Calculated properties

We ran PBE on SmNi9Pb2 (No. 141) and found that its average volume per atom is 14.7 A^3/atom.
When Ag2FeSnS4 (I-42m) is measured, the volume is 22.57 Å³/atom (diffraction). We ran SevenNet-0 (machine-learned potential) on Ag2FeSnS4 (No. 121) and found that its average volume per atom is 23.1 A^3/atom.
We ran PBEsol on Cd2HgS3 (No. 44) and found that its average volume per atom is 24.9 A^3/atom.
When Cd4TeSSe2 (No. 156) ((0001) in-plane biaxial strain of +1.5%) is calculated with Stillinger-Weber (force field), the average volume per atom is 29.0 A^3/atom.
When W2MoS6 (No. 156) ((0001) in-plane biaxial strain of -1.5%) is calculated with PET-MAD-S 1.6+D3(BJ) (machine-learned potential), the average volume per atom is 17.4 A^3/atom.
Measurements on ZrO2 (P21/c) find a volume of 11.88 Å³/atom (diffraction). We ran LDA on m-ZrO2 and found that its average volume per atom is 11.4 A^3/atom.
Experimentally, unstrained Mo5Si3 (I4/mcm) has a volume of 14.17 Å³/atom (diffraction). When tetragonal Mo5Si3 ((001) in-plane biaxial strain of +1%) is calculated with PBE, the average volume per atom is 14.6 A^3/atom.
We ran PET-OMat-S (machine-learned potential) on TiNbSi4 (No. 22) ((010) in-plane biaxial strain of -1.2%) and found that its average volume per atom is 14.2 A^3/atom.
When HfMoN2 (No. 164) ((0001) in-plane biaxial strain of -1.5%) is calculated with PET-OMat-S (machine-learned potential), the average volume per atom is 10.8 A^3/atom.
We ran PBEsol on Al3InN4 (P63mc) (+1% biaxial strain in the (0001) plane) and found that its average volume per atom is 11.7 A^3/atom.
We ran PET-OMat-S (machine-learned potential) on Pb2HfTiO6 (No. 99) (at 20 GPa) and found that its average volume per atom is 12.2 A^3/atom.
We ran PBE+D3(BJ) on HfZrS2Se2 (No. 164) ((0001) in-plane biaxial strain of -2%) and found that its average volume per atom is 22.2 A^3/atom.
When PtPb3S4 (No. 65) is calculated with SevenNet-0 (machine-learned potential), the average volume per atom is 25.3 A^3/atom.
We ran CHGNet 0.3.0 (machine-learned potential) on CuRh2Se4 (Fd-3m) and found that its average volume per atom is 20.1 A^3/atom.
When HfTiO4 (No. 115) is calculated with SevenNet-0 (machine-learned potential), the average volume per atom is 10.7 A^3/atom.
We ran r²SCAN on Ag2SnBr4Cl2 (No. 139) and found that its average volume per atom is 27.1 A^3/atom.
We ran r2SCAN+rVV10 on Mo4SSe7 (Cm) (at 3 GPa) and found that its average volume per atom is 19.3 A^3/atom.
We ran PET-OMat-S (machine-learned potential) on VMoC (No. 119) and found that its average volume per atom is 12.0 A^3/atom.
When Li3Ag (No. 225) is calculated with LDA, the average volume per atom is 15.1 A^3/atom.
When LiCaInF6 (No. 163) is calculated with LDA+U, the average volume per atom is 12.6 A^3/atom.
We ran PBE on MgFeO2 (No. 123) and found that its average volume per atom is 10.3 A^3/atom.
As measured, ZnSe (F-43m) has a volume of 22.76 Å³/atom (diffraction). When sphalerite ZnSe is calculated with PBEsol, the average volume per atom is 23.0 A^3/atom.
When unstrained Li8GeO6 (P63cm) is measured, the volume is 9.37 Å³/atom (diffraction). We ran PET-OMat-S+D3(BJ) (machine-learned potential) on Li8GeO6 (R-3) (-0.8% biaxial strain in the (0001) plane) and found that its average volume per atom is 7.8 A^3/atom.
When TiV2 (No. 227) (-0.75% uniaxial strain parallel to [111]) is calculated with PBEsol, the average volume per atom is 14.4 A^3/atom.